DFT results

With PET-OMat-S (machine-learned potential), we obtain for Co6Al5Ga3 (space group Pm) (ordered Pm structure with 58% unlike-atom pairs) an average volume per atom of 13 Å³ per atom.
With r2SCAN, we obtain for TiMn2Ga (space group Fm-3m) (remark: doubtful) a bulk modulus of 88 GPa.
Calculations on moganite (SiO2) (space group C2/c) (+3% uniaxial strain along [100], other dimensions held) with DD-r²SCANH yield a calculated lowest direct bandgap of 10.46 eV. In the lab, unstrained SiO2 (P42/mnm) shows an optical gap of 8.75 eV (single crystal, 290 K, optical absorption threshold).
Calculations on Y4Zn4AlPb (space group P4/m) ((100)-plane biaxial strain: -2.4%, cell clamped out of plane) with HSE06 yield a DOS near EF (about ±0.2 eV) of 0.405 states/eV per atom, a strain energy Es of 14.40 meV per atom and a direction-averaged in-plane stress σip (positive for tension) of -4.412 GPa.
With SevenNet-l3i5+D3(BJ) (machine-learned potential), we obtain for C3H8ClNO4 (space group P2_1/c) (under 3 GPa) an average volume per atom of 8 Å³ per atom. When C3H8ClNO4 (P21/c) at ambient pressure is measured, the volume is 9.71 Å³/atom (293 K, diffraction).
Calculations on CuIn2BiSe2 (space group I-4m2) with PET-MAD-S 1.6 (machine-learned potential) yield an average volume per atom of 29 Å³ per atom.
Calculations on Fe2Pt3Pd2 (space group C2/m) (using the Fe2Pt3Ni2 cell parameters) with optPBE-vdW yield a DOS near EF (about ±0.2 eV) of 0.993 states/eV per atom, a spin polarization ratio near the Fermi energy of -14.44 % and a maximum local spin moment of 2.777 μB.
Calculations on C5H13N3O3 (space group P-1) with r²SCAN0 yield a calculated band gap of 6.8 eV.